Computed values

| Formula | Space group | Case | measured | Functional | Remark | Result |
|---|---|---|---|---|---|---|
| trigonal Cd3SSe2 | #164 | - | - | DFT (PBEsol) | - | ρ_calc 6.780 g/cm³; nearest-neighbor distance averaged over all atoms 2.770 Å; unit-cell parameter a 3.931 Å; c-axis lattice parameter 9.649 Å; average of the 6 shortest interatomic distances from the Cd site 2.782 Å |
| hexagonal dimanganese phosphide (Mn2P) | #189 | ferromagnetic order | Mn2P (P-62m): ordered moment 0.84 μB (for Mn, the largest, on two thirds of the pyramidal Mn, by neutron diffraction, on a polycrystal) | WC | - | spin polarisation in the vicinity of the Fermi level 33.80 %; largest single-site spin moment (m_max) 2.403 μ_B |
| orthorhombic WTaSi2 | #47 | pressurized to 3 GPa | - | r²SCAN+rVV10 | - | calculated band gap 0.00 eV |
| orthorhombic Zr2HfGeS8 | #25 | - | - | MACE-MPA-0 (machine-learned potential) | doubtful: it relaxed to a cell whose proportions differ from the given one's by over 8% | volume per atom 24.3 Å^3/atom |
| W5Mo2N7 | P-6m2 | at 2 GPa | - | r2SCAN meta-GGA | - | volume per atom 10.2 Å^3/atom |
| cubic In4Sb3P | #215 | - | - | r2SCAN meta-GGA | - | estimated Vickers hardness (empirical correlation) 3.739 GPa; longitudinal sound velocity vl (polycrystalline) 3.882 km/s; transverse wave speed cT in a polycrystalline solid 2.134 km/s; Debye temperature from elastic wave velocities 221.5 K |
| trigonal GaFe2InO6 | #164 | -1.5% (10-10) biaxial strain | - | MACE-MPA-0 (machine-learned potential) | - | strain energy 2.756 meV per atom; direction-averaged in-plane stress σip (positive for tension) -2.511 GPa |
| tetragonal Zr2PbCaO6 | #123 | - | - | DFT (PBEsol) | - | volume per atom 13.9 Å^3/atom |
| GaAsP2 | - | 2D form | - | HSE06@PBE | - | calculated min. direct gap 1.123 eV |
| AuTlTe2 | I-4m2 | -0.75% biaxial strain in the (001) plane | - | DFT (PBEsol) | doubtful: the average over energy may be far from the value at the Fermi level itself, and can even change the other way | near-Fermi-level density of states (DOS, window half-width ≈ 0.2 eV) 0.483 states/eV per atom |
| SiC | P63/mmc | - | - | DFT (PBEsol) | - | near-Fermi-level density of states (DOS, window half-width ≈ 0.2 eV) 0.106 states/eV per atom; relative energy vs. the R3m polymorph -39.15 meV per atom |
| Ba3SnTi2O9 | P4/mmm | -0.8% uniaxial strain along [001] | - | DFT (PBE) | - | average electron effective mass 0.67 m_0 |
| L12 Ni3Ga | - | - | - | DFT (PBEsol) | - | heat of formation -0.32 eV per atom |
| tetragonal CuCdO2 | #115 | - | - | DFT-LDA | without LO-TO splitting | maximum zone-center phonon frequency (no LO-TO splitting) 603 cm⁻¹ |
| B1 zinc telluride | - | - | - | WC | - | near-Fermi-level density of states (DOS, window half-width ≈ 0.4 eV) 0.392 states/eV per atom; ΔE relative to the WZ phase 149.8 meV per atom |
| Ru2GeSi | P21 | -0.75% uniaxial strain along [010] | - | r2SCAN meta-GGA | - | volume per atom 13.6 Å^3/atom |